First-principles data

r²SCAN+D4 predicts that rhombohedral InGaAsBi (11-20) in No. 160 (8.8 Å film) has a calculated band gap E_g of 0.82 eV.

rev-vdW-DF2 predicts that monoclinic WTeSe in No. 6 has a calculated band gap E_g of 0.77 eV.

HSE06 gives the (010) surface of Sb4SeTe5 in C2/m (8.5 Å film) a calculated band gap E_g of 1.09 eV.

HSE06@PBE gives phenacite-type Ge3N4 (0001) (6.2 Å film) a calculated band gap E_g of 2.40 eV.

PBE+D3(BJ) gives Hf2Sn2Se3S5 in Cm a calculated band gap E_g of 0.00 eV.

PBEsol gives tetragonal TaZrCN (110) in No. 123 (6.7 Å film) a calculated band gap E_g of 0.00 eV.

HSEsol gives monoclinic K2TlLi3I3Br3 in No. 8 a calculated band gap E_g of 4.12 eV.

HSE06@PBE predicts that tetragonal Na4MgTe2Br2 in No. 139 has a calculated band gap E_g of 1.22 eV.

PBE+D3(BJ) predicts that a 2D form of monoclinic Bi2InSbTe6 in No. 6 (2 layers) has a calculated band gap E_g of 0.24 eV.

PBEsol predicts that wurtzite AlSb (11-20) (10.9 Å film) has a calculated band gap E_g of 1.06 eV. In the lab, bulk AlSb (F-43m) shows a band gap of 1.65 eV (300 K).

HSE03 gives diamond-cubic Ge (111) (16.6 Å film, hydrogen-capped) a calculated band gap E_g of 0.68 eV.

r2SCAN gives rhombohedral GaAlO3 in No. 161 a calculated band gap E_g of 4.69 eV. Experimentally, GaAlO3 (alloy, R-3c) has a band gap of 6.45 eV (film, XPS energy-loss onset).